Calculated properties

We ran DFT-PBEsol on HfZrV₂Si₂Ge₂ [Pmm2, orthorhombic] (-1.5% [001] uniaxial strain) and found that its a is 3.967 Å, its unit cell dimension b is 13.62 Å, its lattice parameter c is 4.683 Å, its crystallographic density D_x is 7.524 g/cm3, its average distance from each atom to its closest neighbor is 2.629 Å and its shortest Zr–X distance (X in the first shell) is 2.699 Å.
We ran DFT-PBE on AlCu [P4/mmm] (+2% biaxial strain in the (110) plane) and found that its a is 2.875 Å, its lattice parameter c is 3.354 Å, its crystallographic density D_x is 5.427 g/cm3, its average distance from each atom to its closest neighbor is 2.611 Å, its shortest Cu–X distance (X in the first shell) is 2.611 Å and its maximum first-shell bond length around copper is 2.875 Å. Measurements on unstrained AlCu (η, C2/m) find a density of 5.31 g/cm³.
We ran r2SCAN+D3(BJ) on Mo₄S₇Se [Cm, monoclinic] (-0.8% biaxial strain parallel to (100)) and found that its a is 25.52 Å, its unit cell dimension b is 3.160 Å, its lattice parameter c is 5.470 Å, its crystallographic density D_x is 5.296 g/cm3, its average distance from each atom to its closest neighbor is 2.404 Å and its shortest Se–X distance (X in the first shell) is 2.512 Å.
When BaTiGe [P4/nmm, tetragonal] (+0.8% biaxial strain parallel to (001)) is calculated with DFT-r2SCAN, the a is 4.338 Å, the lattice parameter c is 10.53 Å, the crystallographic density D_x is 4.323 g/cm3, the average distance from each atom to its closest neighbor is 2.906 Å, the shortest Ti–X distance (X in the first shell) is 2.619 Å and the maximum first-shell bond length around titanium is 2.619 Å.
We ran DFT-PBE on monoclinic gallium(III) sulfide and found that its a is 11.45 Å, its unit cell dimension b is 6.565 Å, its lattice parameter c is 7.148 Å, its crystallographic density D_x is 3.400 g/cm3, its average distance from each atom to its closest neighbor is 2.287 Å and its interaxial angle β in the conventional cell is 121.1 degrees. When it is measured, a = 11.121, b = 6.409, c = 7.012 Å (powder, synchrotron X-ray diffraction, on the paper's own axes) and the density is 3.7 g/cm³.
We ran DFT-PBEsol on Zn₄Se₂STe [Pm, monoclinic] (+1.5% biaxial strain parallel to (010)) and found that its a is 7.042 Å, its unit cell dimension b is 3.973 Å, its lattice parameter c is 7.047 Å, its crystallographic density D_x is 5.170 g/cm3, its average distance from each atom to its closest neighbor is 2.425 Å and its shortest S–X distance (X in the first shell) is 2.347 Å.
When Sr₂HfTiO₆ [Pmm2, orthorhombic] is calculated with DFT-PBEsol, the a is 4.013 Å, the unit cell dimension b is 7.932 Å, the lattice parameter c is 4.073 Å, the crystallographic density D_x is 6.374 g/cm3 and the average distance from each atom to its closest neighbor is 2.081 Å.
We ran DFT-PBE on Ni8GeSi7 [Pm] (+1.5% uniaxial strain along [100]) and found that its a is 5.315 Å, its unit cell dimension b is 3.304 Å, its crystallographic density D_x is 6.157 g/cm3, its average distance from each atom to its closest neighbor is 2.302 Å, its shortest Si–X distance (X in the first shell) is 2.290 Å and its maximum first-shell bond length around silicon is 2.726 Å.
We ran DFT-PBEsol on Pb₂HfSnO₆ [Pmm2, orthorhombic] (+1.2% biaxial strain parallel to (001)) and found that its a is 4.146 Å, its unit cell dimension b is 8.245 Å, its lattice parameter c is 4.119 Å, its crystallographic density D_x is 9.525 g/cm3, its average distance from each atom to its closest neighbor is 2.140 Å and its shortest O–X distance (X in the first shell) is 1.988 Å.
We ran DFT-PBE on CrFeAs₂ [P3̄m1, trigonal] (+0.5% biaxial strain parallel to (0001)) and found that its a is 3.661 Å, its lattice parameter c is 5.213 Å, its crystallographic density D_x is 7.072 g/cm3, its average distance from each atom to its closest neighbor is 2.454 Å, its shortest As–X distance (X in the first shell) is 2.422 Å and its maximum first-shell bond length around arsenic is 2.548 Å.
We ran DFT-PBE on cubic strontium cobaltite (ferromagnetically ordered) and found that its a is 3.838 Å, its crystallographic density D_x is 5.714 g/cm3 and its average distance from each atom to its closest neighbor is 2.078 Å. Experimentally, SrCoO3 (cubic perovskite, Pm-3m) has a = 3.836 Å. Experimentally, SrCoO3 (perovskite, Pm-3m) has a density of 5.605 g/cm³ (from unit-cell volume).
We ran DFT-r2SCAN on LuRu3B2 [P6/mmm] (+1.5% biaxial strain in the (0001) plane) and found that its a is 5.527 Å, its lattice parameter c is 2.982 Å, its crystallographic density D_x is 10.52 g/cm3, its average distance from each atom to its closest neighbor is 2.317 Å, its shortest Lu–X distance (X in the first shell) is 2.982 Å and its maximum first-shell bond length around lutetium is 3.191 Å. In the lab, unstrained LuRu3B2 (hexagonal CeCo3B2 type, P6/mmm) shows a = 5.454 Å.
We ran DFT-PBEsol on orthorhombic magnesium germanium nitride (+1.5% biaxial strain parallel to (001)) and found that its a is 5.581 Å, its unit cell dimension b is 6.719 Å, its lattice parameter c is 5.123 Å, its crystallographic density D_x is 4.320 g/cm3, its average distance from each atom to its closest neighbor is 1.926 Å and its shortest N–X distance (X in the first shell) is 1.861 Å. Measurements on MgGeN2 (wurtzite-derived orthorhombic, Pna21) find a = 5.494, b = 6.611, c = 5.166 Å (powder, on the paper's own axes). Measurements on unstrained MgGeN2 (Pna21) find a density of 4.41 g/cm³ (X-ray density, X-ray powder diffraction).
We ran DFT-PBE on Al₃InAs₄ [P4̄3m, cubic] and found that its a is 5.840 Å, its crystallographic density D_x is 4.131 g/cm3 and its average distance from each atom to its closest neighbor is 2.512 Å.
When WMo₂ [Fmmm, orthorhombic] (-1.5% biaxial strain parallel to (001)) is calculated with DFT-PBE, the a is 3.122 Å, the unit cell dimension b is 4.415 Å, the lattice parameter c is 13.64 Å, the crystallographic density D_x is 13.28 g/cm3, the average distance from each atom to its closest neighbor is 2.704 Å and the shortest W–X distance (X in the first shell) is 2.704 Å.
When Lu3Cr2Ge3 [Cmcm] is calculated with DFT-PBE, the a is 4.163 Å, the unit cell dimension b is 11.00 Å and the lattice parameter c is 13.66 Å.
When Pb₂OFCl [Cmme, orthorhombic] (+0.8% biaxial strain parallel to (001)) is calculated with DFT-PBE, the a is 5.881 Å, the unit cell dimension b is 12.94 Å, the lattice parameter c is 5.860 Å, the crystallographic density D_x is 7.220 g/cm3, the average distance from each atom to its closest neighbor is 2.549 Å and the shortest O–X distance (X in the first shell) is 2.345 Å. In experiments on Pb2OFCl (Cmme), a = 5.729, b = 12.56, c = 5.729 Å (diffraction, on the paper's own axes).
When BaPbSn₂O₆ [P4/mmm, tetragonal] (+1.6% [110] uniaxial strain) is calculated with DFT-r2SCAN, the a is 4.134 Å, the lattice parameter c is 8.181 Å, the crystallographic density D_x is 8.053 g/cm3, the average distance from each atom to its closest neighbor is 2.219 Å, the shortest O–X distance (X in the first shell) is 2.025 Å and the maximum first-shell bond length around oxygen is 2.067 Å.
When La₃Mn₃Sn₄ [Fdd2, orthorhombic] is calculated with DFT-PBE, the a is 14.33 Å, the unit cell dimension b is 14.34 Å and the lattice parameter c is 10.13 Å.
We ran DFT-PBEsol on BaCoFeAs₂ [I4̄m2, tetragonal] (+2% biaxial strain parallel to (001)) and found that its a is 3.941 Å, its lattice parameter c is 12.42 Å, its crystallographic density D_x is 6.919 g/cm3, its average distance from each atom to its closest neighbor is 2.525 Å, its shortest Ba–X distance (X in the first shell) is 3.368 Å and its maximum first-shell bond length around barium is 3.941 Å.
When K₂AgFeF₆ [Fm3̄m, cubic] (-2% [111] uniaxial strain) is calculated with DFT-PBE (remark: not the ground state), the a is 8.725 Å, the crystallographic density D_x is 3.561 g/cm3, the average distance from each atom to its closest neighbor is 2.221 Å, the shortest Ag–X distance (X in the first shell) is 2.394 Å, the maximum first-shell bond length around silver is 2.394 Å and the mean strain normal to the load axis is 0.784 %.
When Pt₂Si₃C₃Sn₂ [P3m1, trigonal] is calculated with rVV10, the a is 3.263 Å, the lattice parameter c is 16.81 Å, the crystallographic density D_x is 8.015 g/cm3, the average distance from each atom to its closest neighbor is 2.101 Å, the shortest Sn–X distance (X in the first shell) is 2.154 Å and the maximum first-shell bond length around tin is 2.265 Å.
When YGaO₃ [R32, rhombohedral] (R32 chemical order, 71% hetero-pairs) is calculated with DFT-PBEsol, the a is 5.396 Å, the lattice parameter c is 14.25 Å, the crystallographic density D_x is 5.731 g/cm3 and the average distance from each atom to its closest neighbor is 2.062 Å.
We ran PBE+U on Ag2MnCr3O8 [R3m] and found that its a is 6.126 Å and its lattice parameter c is 15.58 Å.
We ran DFT-PBEsol on Cs₂PNO₆ [Pm, monoclinic] (+1% biaxial strain parallel to (100)) and found that its a is 5.031 Å, its unit cell dimension b is 6.063 Å, its lattice parameter c is 7.766 Å, its crystallographic density D_x is 2.996 g/cm3, its average distance from each atom to its closest neighbor is 1.702 Å and its shortest Cs–X distance (X in the first shell) is 2.995 Å.
When Sr₂Ca₂Ni₃F₁₄ [P6̄2m, hexagonal] is calculated with PBE+U, the a is 6.764 Å and the lattice parameter c is 6.971 Å.
We ran PBE+D3(BJ) on HfZrTiTe₆ [P3m1, trigonal] (-1.5% biaxial strain parallel to (0001)) and found that its a is 3.758 Å, its lattice parameter c is 19.62 Å, its crystallographic density D_x is 7.493 g/cm3, its average distance from each atom to its closest neighbor is 2.827 Å, its shortest Hf–X distance (X in the first shell) is 2.851 Å and its maximum first-shell bond length around hafnium is 2.852 Å.
When CuGeO₂ [Cmc2₁, orthorhombic] (-3% biaxial strain parallel to (001)) is calculated with DFT-PBE, the a is 3.841 Å, the unit cell dimension b is 5.216 Å, the lattice parameter c is 9.387 Å, the crystallographic density D_x is 5.940 g/cm3, the average distance from each atom to its closest neighbor is 1.933 Å and the shortest Cu–X distance (X in the first shell) is 1.962 Å.
When TaMo [Cmmm] (+1.5% biaxial strain in the (100) plane) is calculated with DFT-PBE, the a is 3.198 Å, the unit cell dimension b is 4.731 Å, the lattice parameter c is 4.549 Å, the crystallographic density D_x is 13.36 g/cm3, the average distance from each atom to its closest neighbor is 2.780 Å and the shortest Mo–X distance (X in the first shell) is 2.780 Å.
We ran DFT-PBE on ZnO (zinc oxide) [F4̄3m, cubic] (+1.6% [111] uniaxial strain) and found that its a is 4.629 Å, its crystallographic density D_x is 5.449 g/cm3, its average distance from each atom to its closest neighbor is 2.004 Å, its shortest Zn–X distance (X in the first shell) is 2.004 Å, its maximum first-shell bond length around zinc is 2.008 Å and its mean strain normal to the load axis is -0.460 %. In experiments on unstrained ZnO (P63mc), the density is 5.61 g/cm³ (bulk). In experiments on unstrained ZnO (zinc-blende, F-43m), a = 4.47 Å.
When Gd₃Cu₄Ga₄ [Cm, monoclinic] is calculated with PBE+U, the a is 7.465 Å, the unit cell dimension b is 10.62 Å, the lattice parameter c is 6.509 Å and the interaxial angle β in the conventional cell is 125.0 degrees.
We ran DFT-r2SCAN on TiNb₄Ru₅ [P4/mmm, tetragonal] and found that its a is 3.061 Å, its lattice parameter c is 16.54 Å, its crystallographic density D_x is 9.908 g/cm3 and its average distance from each atom to its closest neighbor is 2.714 Å.